| compound | functional | average volume per atom [Å³ per atom] | expt. |
|---|---|---|---|
| wurtzite cadmium telluride | DFT (PBEsol) | 34 | CdTe (F-43m): volume = 34.01 Å³/atom (diffraction) |